Simulation summary

According to GGA-PBE, RhPd3 [Pm-3m] has a D_calc of 11.70 g/cm³, an energy relative to competing phases of 75 meV/atom, an atomisation energy per atom of 4.14 eV atom⁻¹ and a DOS at the Fermi level of 1.89 per eV per atom.
At the r²SCAN level, Mn5FeIr3Pt [I41md] shows a D_calc of 13.39 g/cm³, an energy relative to competing phases of 66 meV/atom, an atomisation energy per atom of 5.18 eV atom⁻¹ and a DOS at the Fermi level of 0.50 per eV per atom.
In the lab, MnTe (P63/mmc) shows a cohesive energy of 585 kJ/mol (heats of formation). In the lab, MnTe (hexagonal, P63/mmc) shows a density of 6.2 g/cm³. According to r2SCAN+rVV10, rock-salt MnTe has a D_calc of 6.23 g/cm³ and an atomisation energy per atom of 3.49 eV atom⁻¹.
According to r2SCAN+rVV10, Rb3AuTe [P63/m] has an average volume per atom of 40.9 Å³/atom.
As measured, KPdF3 (Pnma) has a density of 4.4 g/cm³ (orthorhombic, GdFeO3 type, calculated from X-ray cell). According to GGA-PBE, KPdF3 [Pnma] has a D_calc of 4.23 g/cm³, an energy relative to competing phases of 50 meV/atom and an atomisation energy per atom of 3.47 eV atom⁻¹.
In the lab, Na3ScBr6 (P-31c) shows a volume of 29.78 Å³/atom (diffraction). According to GGA-PBE, Na3ScBr6 [P-31c] has an average volume per atom of 31.4 Å³/atom.
When HfO2 (monoclinic, P21/c) is measured, the band gap is 5.8 eV. At the r²SCAN level, HfO2 [I4/m] shows a calculated bandgap of 5.17 eV.
At the r²SCAN level, Sr2ZnAs2 [Pmmn] shows an average volume per atom of 27.1 Å³/atom.
According to a fit to the RPA's screening (on r2SCAN's bands), Sr2ZnO2Br2 [I4/mmm] has a range-separation parameter of 1.34 Å⁻¹.
According to r2SCAN+U+rVV10, Cs3Mn2Cl9 [Cm] has a calculated minimum direct band gap of 0.45 eV.
At the r2SCAN+rVV10 level, Na3ScI6 [P-31c] shows a ΔEf of -1.43 eV atom⁻¹.
According to r²SCAN, NaFe2Al3O9 [P-3] has a largest local moment of 3.79 μ_B, a saturation magnetisation μ_0M_s of 0.00 T and a lowest energy among non-FM spin configurations, referenced to FM of -97 meV per magnetic atom.
At the r2SCAN+rVV10 level, Rb2MgCl4 [I4/mmm] shows a net magnetization of 0.00 μB/atom.
According to r²SCAN, Ca4Ga6O13 [I-43m] has a D_calc of 3.60 g/cm³, an energy relative to competing phases of 60 meV/atom and an atomisation energy per atom of 5.18 eV atom⁻¹.
According to r²SCAN, AgNiCl3 [R3c] has a D_calc of 4.59 g/cm³, an energy relative to competing phases of 63 meV/atom and an atomisation energy per atom of 3.12 eV atom⁻¹.
According to r2SCAN+U+rVV10 fit to orders, TlCoCl3 [Pnma] (transition: Néel) has a θCW (fit to energies of magnetic configurations) of -357 K, a spin-wave bandwidth (total-energy mapping method) of 52 meV and a magnon velocity from energy mapping of 22.2 km/s.
At the r2SCAN+U+rVV10 level, Ag3FeCl6 [R3] shows a D_calc of 4.47 g/cm³ and an energy relative to competing phases of 13 meV/atom.
At the r2SCAN+rVV10 level, Ba3CaP2Cl2 [Cm] shows a D_calc of 3.75 g/cm³, an energy relative to competing phases of 31 meV/atom and an atomisation energy per atom of 4.29 eV atom⁻¹.
Experimentally, AgBr (Fm-3m) has a cohesive energy of 496.8 kJ/mol, or 2.5745 eV per atom (enthalpy of atomisation at 298 K). At the diffusion Monte Carlo on cohesion (with LDA's fixed nodes) level, bromargyrite (AgBr) shows a cohesive energy E_coh from diffusion quantum Monte Carlo of 2.47 eV atom⁻¹.
At the r2SCAN+U level, WBr2Cl [Fddd] shows a maximum altermagnetic splitting ΔE_max of 0.20 eV, an average AM spin splitting of 0.049 eV and a stabilization energy of the best altermagnetic state over the best non-altermagnetic state of 5.1 meV per magnetic atom.
At the r²SCAN level, CrPS [Pmn21] shows a net magnetization of 1.00 μB/atom.
At the r²SCAN level, KCeSe4 [P4/nbm] shows a modulus of rigidity of 19.9 GPa and a Young's modulus of 50 GPa.
At the r2SCAN+U fit to orders, Monte Carlo level, NiMnAl2O6 [R3] (transition: Curie) shows a TC (energy-mapping method) of 136 K.
At the r2SCAN+U level, TiTaO4 [C2/m] shows a ΔEf of -3.20 eV atom⁻¹.
According to r²SCAN, KMgSb [P4/nmm] has a calculated minimum direct band gap of 1.75 eV.
At the r²SCAN level, Fe2CoPt [P4/mmm] shows an average volume per atom of 12.9 Å³/atom.
At the vdW-DF3-opt2 level, Bi2CuS2Cl3 [C2/m] shows a net magnetization of 0.00 μB/atom.
According to r²SCAN, B2 MnNi [Pm-3m] has a largest local moment of 3.78 μ_B, a saturation magnetisation μ_0M_s of 2.25 T, a modulus of the electron spin polarization P(EF) of 40 % and a lowest energy among non-FM spin configurations, referenced to FM of 126 meV per magnetic atom.
According to r²SCAN, Sn3S13 [Cm] has an average volume per atom of 26.2 Å³/atom.
According to GGA-PBE, MgSc3B2O4 [R3m] has an average volume per atom of 11.8 Å³/atom.
According to r²SCAN, WBe5 [F-43m] has a net magnetization of 0.00 μB/atom.
At the GGA-PBE level, LaSnTe [I4/mmm] shows an average volume per atom of 31.6 Å³/atom.